Simulation summary

1. rock-salt EuSe: DFT (PBEsol) cell volume per atom 26.6 Å3/atom [experiment: volume = 29.66 Å³/atom (diffraction)]
2. Cr3C2 in Pnma: r2SCAN+D3 enthalpy of formation -0.03 eV atom⁻¹ [experiment: formation enthalpy = -85.4 kJ/mol (298 K)]
3. rock-salt RbCl, based on the r²SCAN-rVV10 crystal structure: CAM-B3LYP computed bandgap 9.20 eV [experiment: band gap = 8.29 eV]
4. bertrandite Be$_{4}$Si$_{2}$O$_{7}$(OH)$_{2}$: revPBE+D3 computed E$_{g}$^dir 6.44 eV